DFT results

orthorhombic Ca₂PtO₄ (No. 65); B1WC; computed E_gap: 2.91 eV
cubic barium difluoride (No. 225), under biaxial strain of +1.6% in the (110) plane; DD-PBE0; computed E_gap: 11.34 eV [experiment: unstrained BaF2 (Fm-3m): band gap 10.5 eV]
GaAsO3 (R3m); HSE06; computed E_gap: 4.32 eV
orthorhombic In₄GaN₅ (No. 71); AM05 (remark: doubtful: the gap is so narrow that the bands may be crossed or inverted); computed E_gap: 0.11 eV [experiment: Ga0.2In0.8N (alloy, P63mc): band gap 0.98 eV (film, 10 K, photoluminescence)]